crystal; symmetry; system; lab value; method; remark; result
Re4Si7; Cm; -; -; PBE; -; formation energy from the elements -0.41 eV per atom
LaCoGe3; I4mm; -; -; r2SCAN+rVV10; -; "longitudinal sound speed c_l 5.02 km s⁻¹; transverse speed of sound 2.86 km s⁻¹; Debye characteristic temperature 359 K"
potassium red bronze (KMo3O9); -; -; -; r2SCAN; -; cohesive energy 5.49 eV per atom
rock-salt lanthanum phosphide; Fm-3m; -; -; B3LYP; -; theoretical lowest direct bandgap 1.14 eV
CsTmCdTe3; Cmcm; -; a = 4.457, b = 16.824, c = 11.696 Å (293 K, diffraction, on the paper's own axes); r2SCAN+rVV10; -; "cell parameter a 4.453 Å; b-axis length 16.736 Å; c-axis lattice parameter 11.683 Å"
CsDyZnTe3; Cmcm; -; volume = 35.46 Å³/atom (153 K, diffraction); PBE; -; V/N 37.6 Å3/atom
CsCdAuS2; Cmme; geometry optimized at the r²SCAN+rVV10 level; CsCdAuS2 (orthorhombic): band gap = 3.06 eV; HSE06 with spin-orbit coupling; -; theoretical E_g 2.94 eV
monoclinic tungsten trioxide; P21/c; -; formation enthalpy = -201.45 kcal/mol (298 K, yellow form); BEEF-vdW; -; formation energy from the elements -2.15 eV per atom
B2 RhGa; Pm-3m; -; volume = 13.55 Å³/atom (diffraction); AM05; -; V/N 13.4 Å3/atom
cubic double perovskite barium magnesium tungstate; -; -; -; r2SCAN+D3; -; highest zone-center phonon frequency with LO-TO splitting 819 1/cm
pentavanadium trisilicide (V5Si3); I4/mcm; -; formation enthalpy = -395 kJ/mol, or -0.512 eV/atom; optB86b-vdW; -; formation energy from the elements -0.57 eV per atom
DyCuGe; P63mc; -; -; B3LYP; -; V/N 19.7 Å3/atom
KSbSe2; P-1; -; -; PBEsol; -; "cell parameter a 6.427 Å; b-axis length 6.366 Å; unit cell angle ∠(b, c) 98.47 deg; β 99.76 deg; γ 102.01 deg"
W5B21; P63/m; -; -; BLYP; -; "aggregate shear modulus 224 GPa; isotropic Young's modulus 523 GPa; orientation-averaged Poisson's ratio 0.167"
cubic perovskite barium iridate; -; -; BaIrO3 (3C): Debye temperature = 335 K (calorimetric, low-temperature specific heat); optB88-vdW; -; "longitudinal sound speed c_l 5.25 km s⁻¹; transverse speed of sound 2.67 km s⁻¹; Debye characteristic temperature 376 K"
rock-salt lithium bromide; -; -; C44 = 18.85 GPa (300 K); BLYP; -; "elastic modulus C33 31.3 GPa; elastic modulus C44 18.5 GPa; elastic modulus C66 18.5 GPa"
HoIr; Pm-3m; -; -; LAK; "in its own antiferromagnetic order; 4f moments left out"; magnetic moment per atom 0.00 μB/atom
Mo; Im-3m; -; bulk modulus = 262.6 GPa (bcc, 298 K); B3LYP; -; bulk modulus B_0 265 GPa
C15 GdIr2; -; -; saturation moment per atom = 2.3 μB (MgCu2 type, 0 K); r2SCAN0; -; magnetic moment per atom 2.38 μB/atom
rock-salt sodium hydride; -; -; volume = 14.53 Å³/atom (diffraction); r2SCAN; -; V/N 13.8 Å3/atom
defect chalcopyrite CdGa2S4; I-4; -; -; r2SCAN+D3; -; formation energy from the elements -0.85 eV per atom
C15 NbCr2; -; -; shear modulus = 79.6 GPa (experiment quoted from Chu et al. 1995), Young's modulus = 214.1 GPa (experiment quoted from Chu et al. 1995), Poisson's ratio = 0.34 (experiment quoted from Chu et al. 1995); PBE; -; "aggregate shear modulus 63.5 GPa; isotropic Young's modulus 174 GPa; orientation-averaged Poisson's ratio 0.373; elastic modulus C11 303 GPa; elastic modulus C12 191 GPa; elastic modulus C13 191 GPa"
T′-phase neodymium cuprate; -; -; -; r2SCAN+rVV10; with HSE06's ε∞; highest zone-center phonon frequency with LO-TO splitting 630 1/cm
B2 IrAl; Pm-3m; -; -; HSE06; -; V/N 13.3 Å3/atom
rhodochrosite (MnCO3); R-3c; -; volume = 10.29 Å³/atom (295 K, diffraction); PBE; -; V/N 10.6 Å3/atom
BiTeI; P3m1; -; a = 4.31, c = 6.83 Å (CdI2 type (C6)); HSE06+D3; -; "cell parameter a 4.285 Å; c-axis lattice parameter 6.710 Å"
aluminum chloride (AlCl3); C2/m; -; cohesive energy = 3.59 eV per atom (heats of formation); r2SCAN; -; cohesive energy 3.64 eV per atom
Sr2(VO)3(SeO3)5; Pnma; -; -; r2SCAN0; in its own antiferromagnetic order; magnetic moment per atom 0.00 μB/atom
Ba3Tb2P4S16; Pbcn; based on the r2SCAN crystal structure; -; mTASK; 4f levels left out; theoretical lowest direct bandgap 3.76 eV
diamond-cubic germanium; -; -; zone-centre LO phonon = 37.3 meV; PBE+D3; the same as without the splitting, since it has no polar mode; highest zone-center phonon frequency with LO-TO splitting 285 1/cm
fergusonite lanthanum niobate; -; -; -; BLYP; -; formation energy from the elements -3.33 eV per atom
jalpaite (Ag3CuS2); -; -; -; vdW-DF3-opt2; -; formation energy from the elements -0.07 eV per atom